Simulation summary

1. Pd2Au2Zn (I4/mmm): PBEsol bulk modulus 177 GPa
2. hexagonal silicon carbide (P-6m2, #187), -1% uniaxial strain along [11-20]: LDA calculated band gap 1.49 eV [experimental value: unstrained SiC (4H polytype, P63mc): band gap 3.26 eV]
3. orthorhombic dicobalt carbide (Pnnm, #58), -2.25% biaxial strain in the (001) plane: HSE06 density of states within about 0.2 eV of the Fermi level 0.441 states/eV per atom, energy relative to the unstrained cell 13.53 meV/atom, mean in-plane stress, positive in tension -11.40 GPa
4. tetragonal VNi6Bi (P4/mmm, #123), -3% biaxial strain in the (001) plane, other dimensions held: r2SCAN (remark: doubtful: the average over energy may be far from the value at the Fermi level itself, and can even change the other way) density of states within about 0.2 eV of the Fermi level 0.695 states/eV per atom
5. BaZnBO3F (P-6): r2SCAN volume 13.6 Å³ per atom [experimental value: volume 13.59 Å³/atom (diffraction)]
6. tetragonal Si3Ge2Sn (I-4m2, #119), -1.2% uniaxial strain along [001]: LDA energy relative to the unstrained cell 0.954 meV/atom, uniaxial stress, positive in tension -1.099 GPa
7. orthorhombic RaCu2Cl6 (Immm, #71): r2SCAN (remark: doubtful: it relaxed to a cell whose proportions differ from the given one's by over 8%) formation energy -1.36 eV per atom
8. GaAlN2 (P3m1), at 9 GPa: PBEsol hole mass (harmonic mean over directions) 0.713 m_e